First-principles data

According to DFT (r2SCAN), B4N3P (Amm2) has an a of 2.730 Å, a b lattice parameter of 5.525 Å, a lattice constant c of 7.795 Å, a volumetric mass density of 3.283 g/cc and a mean nearest-neighbour (NN) spacing of 1.634 Å.
At the hybrid DFT (HSE06) level, CsBe4As3 (P4/mmm) (uniaxial strain ε = -3% along [001]) shows an a of 3.813 Å, a lattice constant c of 10.09 Å, a volumetric mass density of 4.457 g/cc, a mean nearest-neighbour (NN) spacing of 2.439 Å, a distance from beryllium to the closest atom in its first coordination shell of 2.251 Å and a maximum first-shell bond length around beryllium of 2.870 Å.
At the DFT (r2SCAN) level, Sc4Pd3In (R-3m) shows an a of 4.754 Å, a lattice constant c of 23.27 Å, a volumetric mass density of 6.714 g/cc and a mean nearest-neighbour (NN) spacing of 2.821 Å.
At the r²SCAN+D3(BJ) level, C12H8O4S4 (C2221) (+1.2% biaxial strain in the (001) plane) shows an a of 3.984 Å, a b lattice parameter of 30.12 Å, a lattice constant c of 10.21 Å, a volumetric mass density of 1.868 g/cc, a mean nearest-neighbour (NN) spacing of 1.263 Å and a distance from oxygen to the closest atom in its first coordination shell of 0.973 Å. Experiment gives C12H8O4S4 (C2221) a = 3.999, b = 29.96, c = 10.493 Å (293 K, diffraction, on the paper's own axes).
According to DFT (r2SCAN), LaCoH5 (Immm) (under an applied pressure of 4 GPa) has an a of 3.760 Å, a b lattice parameter of 4.769 Å, a lattice constant c of 6.593 Å, a volumetric mass density of 5.699 g/cc, a mean nearest-neighbour (NN) spacing of 1.706 Å and a distance from hydrogen to the closest atom in its first coordination shell of 1.536 Å.
According to DFT (r2SCAN), Si3As4 (P-43m) (uniaxial strain ε = -4.5% along [111]) has an a of 5.282 Å, a volumetric mass density of 4.336 g/cc, a mean nearest-neighbour (NN) spacing of 2.357 Å, a distance from arsenic to the closest atom in its first coordination shell of 2.348 Å, a maximum first-shell bond length around arsenic of 2.410 Å and a mean transverse normal strain of 0.922 %.
At the r²SCAN+rVV10 level, MoOBr2 (C2/m) (+3.6% biaxial strain in the (100) plane) shows an a of 13.48 Å, a b lattice parameter of 3.902 Å, a lattice constant c of 7.067 Å, a volumetric mass density of 5.056 g/cc, a mean nearest-neighbour (NN) spacing of 2.272 Å and a distance from oxygen to the closest atom in its first coordination shell of 1.951 Å.
At the DFT (PBEsol) level, ferruccite (sodium tetrafluoroborate) (uniaxial strain ε = -1.2% along [001]) shows an a of 6.829 Å, a b lattice parameter of 6.194 Å, a lattice constant c of 6.752 Å, a volumetric mass density of 2.553 g/cc, a mean nearest-neighbour (NN) spacing of 1.553 Å and a distance from sodium to the closest atom in its first coordination shell of 2.270 Å. As measured, NaBF4 (Cmcm) has a = 6.842, b = 6.272, c = 6.795 Å (293 K, synchrotron powder XRD, on the paper's own axes). As measured, unstrained NaBF4 (orthorhombic, Cmcm) has a density of 2.47 g/cm³ (293 K).
At the hybrid DFT (HSE06) level, cesium dichlorobromide (P63/mmc) ((0001) in-plane biaxial strain of +3%) shows an a of 5.880 Å, a lattice constant c of 14.25 Å, a volumetric mass density of 2.207 g/cc, a mean nearest-neighbour (NN) spacing of 2.689 Å, a distance from bromine to the closest atom in its first coordination shell of 2.388 Å and a maximum first-shell bond length around bromine of 2.388 Å.
At the DFT (r2SCAN) level, SnGe14Si (P3m1) shows an a of 4.034 Å, a lattice constant c of 26.53 Å, a volumetric mass density of 5.168 g/cc and a mean nearest-neighbour (NN) spacing of 2.458 Å.
At the DFT (r2SCAN) level, Co3Ni (I4/mmm) (uniaxial strain ε = -1% along [110]) shows an a of 3.487 Å, a lattice constant c of 13.98 Å, a volumetric mass density of 9.202 g/cc, a mean nearest-neighbour (NN) spacing of 2.455 Å, a distance from nickel to the closest atom in its first coordination shell of 2.455 Å and a maximum first-shell bond length around nickel of 2.476 Å.
At the hybrid DFT (HSE06) level, InAl3As3Sb (Amm2) shows an a of 4.170 Å, a b lattice parameter of 8.351 Å, a lattice constant c of 11.82 Å, a volumetric mass density of 4.376 g/cc and a mean nearest-neighbour (NN) spacing of 2.499 Å.
According to DFT (r2SCAN), Y2AsSb (P3m1) (under an applied pressure of 6 GPa) has an a of 4.105 Å, a lattice constant c of 14.08 Å, a volumetric mass density of 6.052 g/cc, a mean nearest-neighbour (NN) spacing of 2.923 Å, a distance from arsenic to the closest atom in its first coordination shell of 2.848 Å and a maximum first-shell bond length around arsenic of 2.935 Å.
According to DFT (r2SCAN), Zn8SeTe7 (Pmm2) has an a of 4.287 Å, a b lattice parameter of 8.577 Å, a lattice constant c of 12.09 Å, a volumetric mass density of 5.586 g/cc, a mean nearest-neighbour (NN) spacing of 2.598 Å and a distance from zinc to the closest atom in its first coordination shell of 2.492 Å.
At the DFT (r2SCAN) level, NbGe (Immm) (+1.5% uniaxial strain along [100]) shows an a of 3.479 Å, a b lattice parameter of 5.180 Å, a lattice constant c of 7.898 Å, a volumetric mass density of 7.724 g/cc, a mean nearest-neighbour (NN) spacing of 2.583 Å and a distance from germanium to the closest atom in its first coordination shell of 2.479 Å.
According to DFT (r2SCAN), Ru3Pt (Imm2) has an a of 2.726 Å, a b lattice parameter of 8.657 Å, a lattice constant c of 4.721 Å, a volumetric mass density of 14.86 g/cc, a mean nearest-neighbour (NN) spacing of 2.651 Å and a distance from ruthenium to the closest atom in its first coordination shell of 2.648 Å.